DFT results

| Crystal | Space group | Case | Method | Remark | Result | experiment |
|---|---|---|---|---|---|---|
| cubic metallic rhodium | Fm-3m | - | r²SCAN | - | atomic volume 13.8 Å^3/atom | volume = 13.75 Å³/atom (diffraction) |
| monoclinic Mg2 Mn1 O6 Os1 | P2_1/c | - | r²SCAN | - | net magnetic moment μ 0.00 μB/atom | - |
| K2NaAlF6 | Fm-3m | +0.75% biaxial strain in the (111) plane | PBE | - | energy difference ΔE with respect to the unstrained lattice 0.203 meV per atom; direction-averaged in-plane stress σ_ip (positive for tension) 0.659 GPa | - |
| monoclinic In2 N4 Sc1 Y1 | Cm | sheared by +1.5% between the [001] and [010] axes | GLLB-SC | - | conduction-band effective mass 0.19 m0 | - |
| germanium monoselenide | - | 2D sheet, using the GeS cell parameters | PBEsol | doubtful: the gap is so narrow that the bands may be crossed or inverted | calculated band gap 0.07 eV | - |
| tetragonal Cr1 Mo1 N2 | P4/mmm | - | AM05 | - | atomic volume 9.3 Å^3/atom | - |
| orthorhombic Al1 As3 Ga2 | Imm2 | - | GLLB-SC | - | calculated band gap 1.39 eV | - |
| S1 Se1 Zr1 | - | 2D sheet | LDA | - | E_form -1.48 eV/atom | - |